MgYSiGe2 (space group P3m1) / MACE-MPA-0 (machine-learned potential) (remark: without LO-TO splitting) / top optical phonon 269 cm-1
trigonal Hf₂SnSe₆ (space group P3̄m1, #164), +0.5% biaxial strain in the (0001) plane / PET-MAD-S 1.6+D3(BJ) (machine-learned potential) (remark: without LO-TO splitting) / top optical phonon 266 cm-1
orthorhombic BaCaPt₂O₆ (space group Amm2, #38) / DFT (PBEsol) (remark: without LO-TO splitting) / top optical phonon 660 cm-1
double perovskite MgLa₂GeO₆ / DFT (PBEsol) (remark: without LO-TO splitting) / top optical phonon 707 cm-1
hexagonal CaIrB (space group P6̄m2, #187) / DFT-LDA (remark: without LO-TO splitting) / top optical phonon 680 cm-1
Ru5Si (space group Cmmm) / PET-OMat-S (machine-learned potential) (remark: without LO-TO splitting) / top optical phonon 257 cm-1
trigonal Mg₃Cd₃Se₂Te₄ (space group P3m1, #156), -1% biaxial strain in the (0001) plane / DFT (PBEsol) (remark: without LO-TO splitting) / top optical phonon 302 cm-1
trigonal MoSiC₂ (space group P3m1, #156) / MACE-MPA-0 (machine-learned potential) (remark: without LO-TO splitting) / top optical phonon 726 cm-1
ZrV5 (space group Cmmm) / PET-OMat-S (machine-learned potential) (remark: without LO-TO splitting) / top optical phonon 270 cm-1
tetragonal NbPt₂ (space group I4/mmm, #139) / DFT-LDA (remark: without LO-TO splitting) / top optical phonon 184 cm-1
CsAsH2 (space group Cm) / r2SCAN meta-GGA (remark: without LO-TO splitting) / top optical phonon 2160 cm-1
orthorhombic Nb₃V₂Cr (space group Cmmm, #65), +3.6% biaxial strain in the (001) plane, other dimensions held / DFT (PBEsol) (remark: without LO-TO splitting) / top optical phonon 238 cm-1
tetragonal CdFe₂SiP (space group I4mm, #107) / SevenNet-l3i5 (machine-learned potential) (remark: without LO-TO splitting) / top optical phonon 439 cm-1
hexagonal NiGaO₃ (space group P6₃/mmc, #194), -0.5% biaxial strain in the (11-20) plane / DFT (PBEsol) (remark: without LO-TO splitting) / top optical phonon 721 cm-1
cubic ordered MgTe₀.₂₅Se₀.₇₅ (space group Pm3̄m, #221), -2% biaxial strain in the (111) plane / HSE06 hybrid DFT (remark: without LO-TO splitting) / top optical phonon 287 cm-1
stannite copper zinc germanium selenide (space group I4̄2m, #121), -3.6% uniaxial strain along [100], other dimensions held / DFT-LDA (remark: without LO-TO splitting) / top optical phonon 280 cm-1
YPdZn4 (space group R3m) / r2SCAN meta-GGA (remark: without LO-TO splitting) / top optical phonon 268 cm-1
monoclinic RbNaNb₂O₆ (space group Pm, #6) / MACE-MPA-0 (machine-learned potential) (remark: without LO-TO splitting) / top optical phonon 807 cm-1
ε-Ag3Sn (space group Pmmn), +2% biaxial strain in the (001) plane, other dimensions held / MACE-MPA-0 (machine-learned potential) (remark: without LO-TO splitting) / top optical phonon 116 cm-1
orthorhombic BaSrBeAs₂ (space group Cmc2₁, #36) / r2SCAN meta-GGA (remark: without LO-TO splitting) / top optical phonon 511 cm-1
rhombohedral barium titanate (space group R3m, #160), +1.6% biaxial strain in the (11-20) plane / r2SCAN meta-GGA (remark: without LO-TO splitting) / top optical phonon 561 cm-1; vs expt.: unstrained BaTiO3 (R3m): highest zone-centre phonon 522 cm⁻¹ (single crystal, Raman scattering)
tetragonal LaAuSb₂ (space group P4/nmm, #129), on the lattice of LaCoSb2 / PET-OMat-S (machine-learned potential) (remark: without LO-TO splitting) / top optical phonon 167 cm-1
orthorhombic VCr₃B₂ (space group Fmm2, #42), +0.8% uniaxial strain along [001] / r2SCAN meta-GGA (remark: without LO-TO splitting) / top optical phonon 686 cm-1
tetragonal Sr₄Bi₂O (space group I4mm, #107) / DFT (PBEsol) (remark: without LO-TO splitting) / top optical phonon 270 cm-1